formula, symmetry, system, theory, remark, result, experiment
MnFePt, Fmm2, -3% uniaxial strain along [001], PBE, -, electronic DOS in a window of about ±0.4 eV centered on the Fermi energy 1.121 states/eV per atom; largest single-site spin moment (m_max) 2.567 μB; stress along the uniaxial loading direction (positive for tension) -4.463 GPa, -
Li6SbBi, "R-3m, No. 166", -0.5% (0001) biaxial strain, HSE06@PBE, -, calculated energy gap 0.97 eV, -
TiS2 (titanium disulphide), "P-3m1, No. 164", +3% (0001) biaxial strain, LDA, doubtful, electronic DOS in a window of about ±0.2 eV centered on the Fermi energy 0.179 states/eV per atom, -
Zr3Al, Pm-3m, -, PBE, -, electronic DOS in a window of about ±0.2 eV centered on the Fermi energy 0.753 states/eV per atom; mean Fermi velocity ⟨vF⟩ 3.210 10⁵ m/s; isotropically averaged Drude plasma energy 3.632 eV; directionally averaged resistivity–mean free path product 15.11 10⁻¹⁶ Ω m², -
SnReS2Se2, "P3m1, No. 156", -1% (0001) biaxial strain, r2SCAN+D3(BJ), -, lattice constant a 3.454 Å; unit-cell parameter c 24.58 Å; density 6.891 g/cm³; average nearest-neighbor distance ⟨dNN⟩ 2.540 Å; shortest center-to-vertex distance in the S coordination polyhedron 2.416 Å; longest S bond length in the first coordination shell 2.562 Å, -
Rb6BiAs, "P4/mmm, No. 123", external pressure of 3 GPa, PBE+D3(BJ), -, average volume per atom 34.4 Å³/atom, -
CrFe2Ni, "P4mm, No. 99", -, LDA, -, magnetic moment per atom 0.65 μB/atom, -
InGa2AlAs4, "P-4m2, No. 115", -, PBE+D3(BJ), -, average volume per atom 24.4 Å³/atom, -
CaFeSi2O6, "C2/c, No. 15", "ε_[001] = -2.25%, uniaxial", PBEsol, -, largest single-site spin moment (m_max) 3.584 μB; strain energy per atom 3.111 meV per atom; stress along the uniaxial loading direction (positive for tension) -3.812 GPa, -
NbMo, "Cmmm, No. 65", -1.5% (100) biaxial strain, PET-OMat-S (machine-learned potential), -, average volume per atom 16.6 Å³/atom, -
cubic BaZrO3, Pm-3m, -, GW (G0W0 from PBEsol), -, calculated smallest direct gap 5.019 eV, "smallest direct gap 4.86 eV (cubic perovskite, UV-visible transmittance)"
Sn7C4Ge3, "R3m, No. 160", external pressure of 3 GPa, PBE, -, average volume per atom 21.0 Å³/atom, -
CdZnW2O8, "P2, No. 3", +1.5% shear deformation between [001] and [010], PBEsol, -, average nearest-neighbor distance ⟨dNN⟩ 1.894 Å; shortest center-to-vertex distance in the O coordination polyhedron 1.798 Å; longest O bond length in the first coordination shell 2.425 Å, -
Pb2SiSe4, "P2_1/c, No. 14", -1.5% (001) biaxial strain, r²SCAN, -, calculated energy gap 1.68 eV, -
W2Mo2Se5Te3, "P3m1, No. 156", "ε_[11-20] = -3%, uniaxial", rev-vdW-DF2, -, lattice constant a 3.377 Å; unit-cell parameter c 27.05 Å; density 8.466 g/cm³; average nearest-neighbor distance ⟨dNN⟩ 2.581 Å; shortest center-to-vertex distance in the Te coordination polyhedron 2.704 Å; longest Te bond length in the first coordination shell 2.730 Å, -
Pt2Ni3Ge2Si3, "P3m1, No. 156", -, WC, -, electronic DOS in a window of about ±0.2 eV centered on the Fermi energy 0.463 states/eV per atom, -